| crystal | space group | case | observed | functional | remark | result |
|---|---|---|---|---|---|---|
| Na2AgScCl6 | R-3 | - | - | DFT (PBEsol) | - | electron effective mass 1.40 m_e |
| tetragonal Fe6 Si1 Zn1 | P4/mmm | - | - | hybrid DFT (HSE06) | - | lowest optical phonon at the zone centre (negative if imaginary) 53.62 cm⁻¹ |
| TeCl3 | Cm | at 6 GPa | - | HSE06+D3 | - | theoretical smallest direct gap 3.718 eV |
| trigonal Cd2 S3 Se3 Zn4 | P3m1 | (10-10) in-plane biaxial strain of +0.5% | - | hybrid DFT (HSE06) | without LO-TO splitting | highest zone-center phonon 321 cm-1 |
| InNbO4 | Cmcm | - | InNbO4 (P2/c): highest zone-centre phonon 817 cm⁻¹ (powder, Raman spectroscopy) | DFT (PBEsol) | without LO-TO splitting | highest zone-center phonon 895 cm-1 |
| ZrN | P-62m | - | - | LAK | - | density of states within about 0.2 eV of the Fermi level 0.645 states/eV per atom |
| orthorhombic ordered Mg0.75Zn0.25O | Pmmm | at 4 GPa | - | DFT (r2SCAN) | - | longest distance from Mg to its first shell of neighbours 2.095 Å; change in volume -2.162 % |
| tetragonal ordered In0.8Ga0.2N | I-4 | - | In0.8Ga0.2N (alloy, P63mc): band gap 0.98 eV (film, 10 K, photoluminescence) | HSEsol | - | theoretical band gap 0.80 eV |
| monoclinic As4 Ca3 Ga2 | C2/c | - | - | DFT (r2SCAN) | - | mean distance from Ga to its 4 nearest neighbours 2.481 Å |
| tetragonal ordered Mg0.5Hg0.5Te | P-4m2 | (001) in-plane biaxial strain of -1% | - | DFT (r2SCAN) | without LO-TO splitting | highest zone-center phonon 255 cm-1 |
| Ti3RuPd4 | P4/mmm | - | - | r2SCAN+D3(BJ)-ATM | - | formation energy -0.68 eV/atom |
| Mg2AgAlSe4 | I-42m | +2.4% biaxial strain in the (001) plane | - | DFT-LDA | - | energy relative to the unstrained cell 4.117 meV/atom; mean in-plane stress, positive in tension 1.114 GPa |